C9H3BCl4F2N2 (P-1): theory against experiment

### Volume
| source | value | notes |
|---|---|---|
| r2SCAN+D3(BJ) | 13.62 Å³/atom | calculated |
| r2SCAN+D4 | 13.69 Å³/atom | calculated |
| PET-OMAD-S+D3(BJ) (machine-learned potential) | 13.29 Å³/atom | calculated |
| HSE06+D3(BJ) | 13.93 Å³/atom | calculated |
| r2SCAN+rVV10 | 13.33 Å³/atom | calculated |
| rVV10 | 13.43 Å³/atom | calculated |
| measured | 13.74 Å³/atom | 90 K, diffraction |